Computed values

crystal; space group; case; theory; result; observed
Ga3Al5As8; P3m1; P3m1 order with 12% unlike pairs; GGA-PBE; energy difference ΔE with respect to the P3m1 arrangement having 25% dissimilar-atom pairs -0.598 meV/atom; -
zirconium titanate (ZrTiO4); P-42_1m; -; GGA-PBE; volume 12 Å3/atom; -
Au1 Ge2 O5 Sb1; P3m1; -; rev-vdW-DF2; DOS within ~0.2 eV of EF 0.347 states/eV per atom; -
Mo1 Re1 S3 Se1; Pmm2; uniaxial [010] strain of +0.8%; rev-vdW-DF2; "longest Mo bond length in the first coordination shell 2.545 angstrom; mean lateral strain ε_lat -0.071 %"; -
lithium iron arsenate (LiFeAsO4); I-4; -; GGA-PBE; formation energy from the elements -1.4 eV/atom; -
Ni3 Sn4; C2/m; uniaxial [001] strain of -1.5%; GGA-PBEsol; "DOS within ~0.2 eV of EF 0.408 states/eV per atom; strain energy Es 1.790 meV/atom; uniaxial stress σ (positive in tension) -2.146 GPa"; -
Eu2 Mg3 Sb4; Cmce; -; PBE+U; net spin moment 1.5 μ_B/atom; -
Cs2 F6 Pd1; Fm-3m; -; SCAN; conduction-band effective mass 3.19 m0; -
B3 Co4; C2/c; 2.5 GPa; r2SCAN meta-GGA; calculated band gap Eg 0.0 eV; -
Cd1 S1 Se1 Zn1; P3m1; (0001) in-plane biaxial strain of +1%; GW (G0W0 from LDA); calculated smallest direct gap 1.819 eV; Cd0.5Zn0.5S0.5Se0.5 (wurtzite, P63mc): band gap 2.45 eV (film, 300 K, optical transmission)
α-molybdenum disilicide; -; (110) in-plane biaxial strain of +2%; GGA-PBE; out-of-plane strain ε⊥ for the (110) orientation -0.662 %; -
ScInN2; R-3m; -; GGA-PBEsol; "unit-cell edge length a 3.250 angstrom; length of lattice vector c 15.56 angstrom; volumetric mass density 6.575 g/cm^3; mean nearest-neighbor separation 2.261 angstrom"; -